Calculated properties

PET-MAD-S 1.6 (machine-learned potential) gives platinum monogermanide (space group P6_3/mmc) (at the lattice parameters of PtSn) a lowest optical phonon at the zone centre (negative if imaginary) of -29.35 cm⁻¹. PET-OMat-S (machine-learned potential) gives NiCuAl2 (space group P4/mmm) a lowest optical phonon at the zone centre (negative if imaginary) of 90.32 cm⁻¹. MACE-MPA-0 (machine-learned potential) predicts that WNbMo2 (space group P2/m) has a lowest optical phonon at the zone centre (negative if imaginary) of 149.5 cm⁻¹. Measurements on FeS2 (Pa-3) at ambient pressure find a thermal conductivity of 47.8 W/(m K) (single crystal, 295 K). DFT-PBEsol gives orthorhombic iron disulfide (at 10 gigapascals) a lowest optical phonon at the zone centre (negative if imaginary) of 217.7 cm⁻¹, a mean lattice thermal conductivity at 300 K of 96.79 W/(m K) and a mean lattice thermal conductivity at 300 K with a single isotope of each element of 106.1 W/(m K).